Simulation summary

r²SCAN+rVV10 run on Cs2SnGeBr6 (space group R3m) finished: calculated energy band gap = 0.76 eV [experiment: Cs2SnGeBr6 (alloy, Pm-3m): band gap = 1.9 eV (diffuse reflectance)]
HSE06 run on BiHg2BeF7 (space group Pc) finished: calculated energy band gap = 4.07 eV
HSE06 run on AgInTe2 (space group I-42d) finished: calculated energy band gap = 0.95 eV [experiment: band gap = 0.96 eV]
GW (G0W0 from r²SCAN) run on Ra2TiO4 (space group P21/c), start: r²SCAN finished: calculated energy band gap = 5.82 eV